Nb2CAs MAX phase (P6_3/mmc)
functional: r2SCANh
isotropic shear modulus: 141 GPa
isotropic Young's modulus: 350 GPa
isotropic Poisson's ratio: 0.240
elastic constant C11: 372 GPa
elastic constant C12: 121 GPa
elastic constant C13: 160 GPa

SnCdTl2Se4 (I-42m), lattice parameters and atomic positions from r2SCAN+rVV10
functional: HISS
computed band gap: 1.25 eV
observed: band gap = 1.39 eV (optical)

Be2SiO4 (R-3)
functional: r2SCANh
computed least direct gap: 7.73 eV
observed: band gap = 8.5 eV (single crystal, 300 K, estimate from VUV reflection and luminescence excitation spectra)

rutile IrO2
functional: DFT-LDA
spin moment of Ir: 0.00 μB

AuCu3-type In3Tm
functional: vdW-DF-cx
lattice constant a: 4.544 Å
observed: a = 4.561 Å (ordered Cu3Au type)

skutterudite IrAs3
functional: DFT-LDA
volume: 18.7 Å³/atom
observed: volume = 18.97 Å³/atom (diffraction)

KH3Se2O6 (Pbcn)
functional: DFT (r2SCAN)
computed band gap: 5.17 eV
observed: optical gap = 4.88 eV (single crystal, 293 K, optical absorption edge)

orthorhombic FeLaO3 (Pnma)
functional: DFT (PBE)
formation energy: -2.40 eV/atom
observed: formation enthalpy = -1374 kJ/mol (298 K)

double perovskite TaYSr2O6
functional: revPBE+D3
electronic permittivity: 4.33

AuHf2 (I4/mmm)
functional: r2SCAN+D3
formation energy: -0.46 eV/atom

hexagonal CrH
functional: optB88-vdW
formation energy: 0.02 eV/atom
observed: formation enthalpy = -0.031 eV/atom (298 to 423 K)

rock-salt LaS
functional: PET-OMATPES (a learned potential that was trained on r2SCAN), at its own relaxed structure and not DFT's
formation energy: -2.44 eV/atom
observed: formation enthalpy = -472 kJ/mol (298 K, solution calorimetry)